PBE predicts that Nb substituting for Zr (next to 3 Ge and 4 Si) in Zr2SiGe [P21/m] (25% Nb) has a density of states within about 0.4 eV of the Fermi energy of 0.399 states/eV per atom.

r2SCAN+D3(BJ) predicts that a (0001)-oriented surface of GaP [R-3m] (6.3 Å thick layer) has an electron affinity χ of 2.91 eV. In experiments on GaP (F-43m), the electron affinity is 3.75 eV.

PBE0@PBE predicts that ordered Cd0.6Hg0.2Mg0.2Te [Cm] has a calculated VBM–CBM gap of 1.64 eV.

r2SCAN+D3(BJ) gives a (001)-oriented surface of rutile-type SiO2 (6.7 Å thick layer) an ionisation energy of 7.15 eV. Experimentally, SiO2 (amorphous) has an ionisation energy of 9.4 eV.

PBE predicts that CdHfO3 [R32] has a volume of 13.5 A^3/atom.

MACE-MPA-0 (machine-learned potential) predicts that ordered In0.5Al1.5O3 [R3] has an elastic stiffness coefficient c44 of 98.90 GPa.

PBEsol gives the (100) surface of ZrGe [Pnma] (7.0 Å film) a surface energy γ of 2.25 J m⁻².

WC predicts that L10 NiPt [P4/mmm] has a density of states within about 0.2 eV of the Fermi energy of 1.471 states/eV per atom, a mean magnitude of the group velocity on the Fermi surface of 3.286 10⁵ m/s, a spin polarization near the Fermi level of -51.04 % and a largest local spin magnetic moment μ_spin of 0.745 μ_B. In the lab, Ni0.5Pt0.5 (alloy, Fm-3m) shows an ordered moment of 0.28 μB (for Ni, magnetic diffuse neutron scattering).

PBE predicts that a (11-20)-oriented surface of ordered Ga0.25In0.75As [R3m] (8.6 Å thick layer) has an ionisation energy of 4.93 eV.

HSE06@PBE predicts that Al2AsSb [P-4m2] has a calculated maximum gap around the Fermi energy of 1.295 eV and a calculated energy of the lowest unoccupied state relative to the highest occupied state of 1.295 eV.

PBEsol predicts that a (010)-oriented surface of YScInN3 [Imm2] (4.7 Å thick layer) has a surface energy γ of 0.98 J m⁻².

MEAM (force field) predicts that a neutral Zr self-interstitial in α-Zr [P6_3/mmc] (36-atom cell, chemical potentials of the pure elements) has a formation energy of 5.63 eV.

LDA gives Cl on the O site (next to 3 Sn) in ZrSnO4 [P-3m1] (on 1 of 16 sublattice sites) a calculated maximum gap around the Fermi energy of 1.822 eV and a calculated energy of the lowest unoccupied state relative to the highest occupied state of 0.000 eV.

PBE0@PBE predicts that Ga substituting for Al in RbKAl2F8 [Cmmm] (1 in 4) has a calculated maximum gap around the Fermi energy of 9.611 eV and a calculated energy of the lowest unoccupied state relative to the highest occupied state of 9.611 eV.

PBE+D3(BJ) gives a neutral missing Se atom (next to 3 V) in VNbSe4 [P-6m2] (24-atom supercell) a density of states within about 0.4 eV of the Fermi energy of 0.630 states/eV per atom.

LDA gives neutral interstitial H in In2GeSiO7 [Cm] (33-atom cell, chemical potentials of the pure elements) a formation energy of 0.42 eV.

PBE predicts that a neutral Ag vacancy (site 1 of 2) in Ag3Zn3Ge2 [Pmm2] (32-atom cell) has an average outward displacement of the defect's nearest neighbors of -0.050 Å and a maximum host-atom displacement Δr_max of 0.140 Å.

PBEsol gives a neutral missing O atom (site 3 of 4) in ScInSi2O7 [C2] (33-atom cell, chemical potentials of the pure elements) (remark: doubtful: it includes the strain energy of another functional's geometry) a formation energy of 5.23 eV.

PET-MAD-S 1.6 (machine-learned potential) gives TiTaAl4 [Amm2] a volume of 15.7 A^3/atom.

MACE-MPA-0+D3(BJ) (machine-learned potential) predicts that a neutral Ga-on-P antisite defect (site 1 of 3) in Ga5AlP3As3 [Pmm2] (24-atom cell, chemical potentials of the pure elements) has a formation energy of 1.54 eV.

PBE gives a (100)-oriented surface of HgGeSe2 [Pmn2_1] (3.9 Å thick layer) an ionisation energy of 5.49 eV.

WC predicts that Sb substituting for Cd in Mg2CdZnTe4 [P3m1] (1 in 4) (remark: doubtful: the moment doesn't fit the electron count, so bands are partly filled on this k-mesh) has a total spin moment per cell of 0.720 μ_B and a largest local spin magnetic moment μ_spin of 0.387 μ_B.

rigid-ion Morse (force field) predicts that a (001)-oriented surface of Al2Si2O7 [C2/c] (8.8 Å thick layer) has a surface energy γ of 2.38 J m⁻².

LDA predicts that a freestanding sheet of HfSbCl [P3m1] (3 ML) has a density of states within about 0.2 eV of the Fermi energy of 0.549 states/eV per atom.